DFT results

Formula, Space group, System, Theory, Remark, Result, lab value
CuAl, P4/mmm, -, DFT-PBE, -, D_calc 5.540 g/cm^3; average nearest-neighbor distance ⟨dNN⟩ 2.627 Å, CuAl (body-centered orthorhombic): density = 5.13 g/cm³
PtSTe, P2/m, Pm order with 67% unlike pairs, PBE+D3(BJ), -, D_calc 9.267 g/cm^3; average nearest-neighbor distance ⟨dNN⟩ 2.491 Å, -
AlInN2, P-4m2, -, DFT-PBE, -, D_calc 5.365 g/cm^3; average nearest-neighbor distance ⟨dNN⟩ 1.993 Å; length of lattice vector a 3.323 Å; c-axis lattice parameter 4.759 Å; mean bond length between the Al site and its 4 nearest neighbours 1.936 Å, -
ordered In0.4Ga0.6P, R3m, -, DFT-PBE, -, D_calc 4.274 g/cm^3; average nearest-neighbor distance ⟨dNN⟩ 2.419 Å; length of lattice vector a 4.021 Å; c-axis lattice parameter 49.43 Å; mean bond length between the P site and its 4 nearest neighbours 2.467 Å, -
zinc-blende magnesium selenide, -, -, DFT-r2SCAN, -, D_calc 3.275 g/cm^3; average nearest-neighbor distance ⟨dNN⟩ 2.572 Å; length of lattice vector a 5.939 Å; mean bond length between the Mg site and its 4 nearest neighbours 2.572 Å, "MgSe (rock salt, Fm-3m): density = 4.2 g/cm³"
ZrTi5N6, P-3m1, -, DFT-PBE, -, D_calc 5.727 g/cm^3; average nearest-neighbor distance ⟨dNN⟩ 2.144 Å; length of lattice vector a 3.047 Å; c-axis lattice parameter 14.95 Å; mean bond length between the Ti site and its 6 nearest neighbours 2.137 Å, -
Al3As2Sb, P3m1, -, DFT-PBEsol, -, D_calc 3.924 g/cm^3; average nearest-neighbor distance ⟨dNN⟩ 2.490 Å; length of lattice vector a 4.125 Å; c-axis lattice parameter 10.12 Å; mean bond length between the Al site and its 4 nearest neighbours 2.530 Å, -
titanium nitride (TiN), P-6m2, -, DFT-PBE, -, D_calc 5.202 g/cm^3; average nearest-neighbor distance ⟨dNN⟩ 2.154 Å; length of lattice vector a 2.904 Å; c-axis lattice parameter 2.705 Å; mean bond length between the Ti site and its 6 nearest neighbours 2.154 Å, "TiN (face-centred cubic, Fm-3m): density = 5.43 g/cm³"
Mn2NCl, R-3m, -, DFT-PBE, not the ground state, D_calc 5.213 g/cm^3; average nearest-neighbor distance ⟨dNN⟩ 2.208 Å; length of lattice vector a 3.210 Å; c-axis lattice parameter 17.07 Å; mean bond length between the Cl site and its 6 nearest neighbours 2.735 Å, -
ZrSeTe, P3m1, -, PBE+D3(BJ), -, D_calc 6.218 g/cm^3; average nearest-neighbor distance ⟨dNN⟩ 2.750 Å; length of lattice vector a 3.809 Å; c-axis lattice parameter 18.99 Å; mean bond length between the Zr site and its 6 nearest neighbours 2.789 Å, -
BiLiNF, R3m, -, PBE+D3(BJ), -, D_calc 7.164 g/cm^3; average nearest-neighbor distance ⟨dNN⟩ 2.149 Å; length of lattice vector a 3.347 Å; c-axis lattice parameter 17.85 Å; mean bond length between the Bi site and its 3 nearest neighbours 2.255 Å, -
cadmium selenate (CdSeO4), Cmcm, -, DFT-PBE, -, D_calc 4.634 g/cm^3; average nearest-neighbor distance ⟨dNN⟩ 1.775 Å; length of lattice vector a 5.706 Å; unit-cell edge length b 8.692 Å; c-axis lattice parameter 7.382 Å; mean bond length between the Cd site and its 6 nearest neighbours 2.342 Å, -
MgSiNi3, Pm-3m, -, DFT-PBE, -, D_calc 5.006 g/cm^3; average nearest-neighbor distance ⟨dNN⟩ 2.291 Å; length of lattice vector a 4.232 Å; mean bond length between the Si site and its 6 nearest neighbours 2.116 Å, -
AlGa2In3As6, P3m1, -, DFT-PBEsol, -, D_calc 5.228 g/cm^3; average nearest-neighbor distance ⟨dNN⟩ 2.520 Å; length of lattice vector a 4.142 Å; c-axis lattice parameter 20.53 Å; mean bond length between the As site and its 4 nearest neighbours 2.548 Å, -
VYO3, P6_3/mmc, -, DFT-PBEsol, -, D_calc 5.102 g/cm^3; average nearest-neighbor distance ⟨dNN⟩ 2.022 Å; length of lattice vector a 3.416 Å; c-axis lattice parameter 12.10 Å; shortest interatomic distance involving V 1.967 Å, -
AlYN2, P3m1, -, DFT-PBEsol, -, D_calc 4.237 g/cm^3; average nearest-neighbor distance ⟨dNN⟩ 1.978 Å; length of lattice vector a 3.460 Å; c-axis lattice parameter 5.439 Å; mean bond length between the Y site and its 4 nearest neighbours 2.187 Å, -
iron(III) fluoride (FeF3), Pm-3m, "(001) biaxial strain, ε = +0.8%", DFT-PBEsol, -, D_calc 3.210 g/cm^3; average nearest-neighbor distance ⟨dNN⟩ 1.936 Å; shortest Fe–neighbor distance in the first coordination shell 1.927 Å; distance from iron to the furthest atom in its first coordination sphere 1.946 Å; εzz (z normal to the (001) plane) -0.182 %, "unstrained FeF3 (D0_12, R-3c): density = 3.52 g/cm³"
O3-type sodium chromium disulfide, -, -, DFT-PBEsol, -, D_calc 3.324 g/cm^3; average nearest-neighbor distance ⟨dNN⟩ 2.505 Å; length of lattice vector a 3.538 Å; c-axis lattice parameter 19.23 Å; mean bond length between the Na site and its 6 nearest neighbours 2.820 Å, "density = 3.3 g/cm³ (caswellsilverite, calculated from cell, X-ray), a = 3.556, c = 19.365 Å (4 K, diffraction)"
GaAuBr4, C2/m, -, PBE+D3(BJ), -, D_calc 5.656 g/cm^3; length of lattice vector a 13.21 Å; unit-cell edge length b 3.921 Å; c-axis lattice parameter 7.244 Å; interaxial angle β in the conventional cell 113.4 °; mean bond length between the Ga site and its 6 nearest neighbours 2.635 Å, -
CuNi, P-6m2, -, DFT (LDA), -, D_calc 9.718 g/cm^3; average nearest-neighbor distance ⟨dNN⟩ 2.440 Å; length of lattice vector a 2.440 Å; c-axis lattice parameter 4.052 Å; mean bond length between the Cu site and its 12 nearest neighbours 2.454 Å, -
SnCs4PCl3, P-6m2, -, DFT-PBE, -, D_calc 3.010 g/cm^3; average nearest-neighbor distance ⟨dNN⟩ 3.322 Å; length of lattice vector a 10.21 Å; c-axis lattice parameter 4.809 Å; mean bond length between the Cl site and its 6 nearest neighbours 3.687 Å, -
ordered Sn0.5Si0.5, P2_1, -, DFT-PBEsol, -, D_calc 5.315 g/cm^3; average nearest-neighbor distance ⟨dNN⟩ 2.549 Å; length of lattice vector a 6.268 Å; unit-cell edge length b 6.937 Å; c-axis lattice parameter 6.329 Å; interaxial angle β in the conventional cell 90.02 °, -
Cd4SSeTe2, P3m1, -, DFT-PBEsol, -, D_calc 5.658 g/cm^3; average nearest-neighbor distance ⟨dNN⟩ 2.652 Å; length of lattice vector a 4.390 Å; c-axis lattice parameter 14.35 Å; mean bond length between the Cd site and its 4 nearest neighbours 2.693 Å, -
ordered Mg0.5Zn0.5O, P3m1, -, DFT-PBEsol, -, D_calc 4.269 g/cm^3; average nearest-neighbor distance ⟨dNN⟩ 1.972 Å; length of lattice vector a 3.265 Å; c-axis lattice parameter 5.125 Å; shortest interatomic distance involving Zn 1.979 Å, -